When Ga2 La1 (P6/mmm) (lattice fixed to that of YGa₂) is calculated with DFT (r2SCAN), the DOS within ~0.2 eV of EF is 0.493 states/eV per atom, the average Fermi velocity is 4.787 10⁵ m/s, the intraband plasma frequency ωp (isotropic average) is 3.979 eV, the basal-plane Drude plasma energy ħω_p is 4.271 eV, the unscreened plasma frequency along c is 3.319 eV and the bulk resistivity × MFP, directional mean is 17.82 10⁻¹⁶ Ω m².

When C1 Mo2 N2 Ta1 (P3m1) is calculated with DFT (r2SCAN), the volume per atom is 10.4 Å³ per atom.

We ran HSE06@PBE on rhombohedral lanthanum gallate (R3̄c) and found that its calculated energy gap is 5.34 eV. Experiment gives LaGaO3 (Pnma) a band gap of 4.4 eV.

We ran DFT-LDA on Li4 O1 S1 (P4/mmm) (remark: doubtful: it includes the strain energy of another functional's geometry) and found that its mixing energy relative to Li₂O and Li₂S in the Fm3̄m structure is 124.5 meV/atom.